Formation energy: calculated and measured

C15 UAl2: calculated: r²SCAN -0.274 eV/atom; PET-OMat-S (machine-learned potential) -0.191 eV/atom | experiment: -22.3 kcal/mol, or -0.322 eV/atom (formation enthalpy); -92.3 kJ/mol, or -0.319 eV/atom (formation enthalpy, C15, 298 K); -93.29 kJ/mol, or -0.3223 eV/atom (formation enthalpy, powder, 293 K, acid solution calorimetry); -23.6 kcal/mol, or -0.341 eV/atom (formation enthalpy, 298 K)
CoAs (Pnma): calculated: optB88-vdW -0.162 eV/atom; r²SCAN -0.19 eV/atom; PBEsol -0.365 eV/atom; LDA -0.425 eV/atom; MACE-MPA-0 (machine-learned potential) -0.297 eV/atom; HSE06 -0.102 eV/atom; PBE -0.294 eV/atom; PET-OMat-S (machine-learned potential) -0.29 eV/atom | experiment: -13.6 kcal/mol, or -0.295 eV/atom (formation enthalpy, CoP type, 298 K)
(NH3OH)Cl (P21/c): calculated: r2SCAN+rVV10 -0.593 eV/atom | experiment: -75.9 kcal/mol, or -0.47 eV/atom (formation enthalpy, solid, 298 K); -74 kcal/mol, or -0.458 eV/atom (formation enthalpy, solid, 298 K); -318 kJ/mol, or -0.471 eV/atom (formation enthalpy, solid, 298 K)
rock-salt ScAs (Fm-3m): calculated: PBEsol -1.421 eV/atom; LDA -1.466 eV/atom; PBE -1.381 eV/atom; PET-OMat-S (machine-learned potential) -1.366 eV/atom; revTPSS -1.488 eV/atom; HSE06 -1.564 eV/atom; PET-MAD-S 1.6 (machine-learned potential) -1.6 eV/atom; r²SCAN -1.593 eV/atom | experiment: -268 kJ/mol, or -1.39 eV/atom (formation enthalpy, 298 K)
B2 TlCl: calculated: PBEsol -0.963 eV/atom; r²SCAN -1.176 eV/atom; LDA -1.049 eV/atom; HSE06 -1.034 eV/atom; r2SCAN+rVV10 -1.214 eV/atom; MS2 -0.975 eV/atom; PBE -1 eV/atom; PBE0 -1.055 eV/atom | experiment: -205.2 kJ/mol, or -1.063 eV/atom (formation enthalpy, 298 K); -204 kJ/mol, or -1.06 eV/atom (formation enthalpy, cubic, 298 K); -204.1 kJ/mol, or -1.058 eV/atom (formation enthalpy, 298 K)
rock-salt LaTe (Fm-3m): calculated: r²SCAN -1.836 eV/atom; rev-vdW-DF2 -1.608 eV/atom; r2SCAN+D3 -1.848 eV/atom; PBE -1.59 eV/atom; r2SCANh -1.889 eV/atom; SevenNet-0 (machine-learned potential) -1.604 eV/atom; HSE06 -1.811 eV/atom; PBE0 -1.821 eV/atom | experiment: -279.2 kJ/mol, or -1.447 eV/atom (formation enthalpy, 298 K, Knudsen effusion mass spectrometry)
NaSn2 (C2/m): calculated: PBEsol -0.179 eV/atom; MACE-MPA-0 (machine-learned potential) -0.149 eV/atom; r²SCAN -0.192 eV/atom | experiment: -62.75 kJ/mol, or -0.2168 eV/atom (formation enthalpy, 298 K, acid solution calorimetry)
POBr3 (Pnma): calculated: r2SCAN+D4 -0.859 eV/atom; HSE06+D3 -0.819 eV/atom; r2SCAN+rVV10 -0.852 eV/atom | experiment: -458.6 kJ/mol, or -0.9506 eV/atom (formation enthalpy, 298.15 K)